How well do first-principles methods describe Na3VO2S2 (Pbca)?

Volume. Calculations give 18.83 Å³/atom with DFT (r2SCAN). In the lab it is 19.02 Å³/atom (diffraction).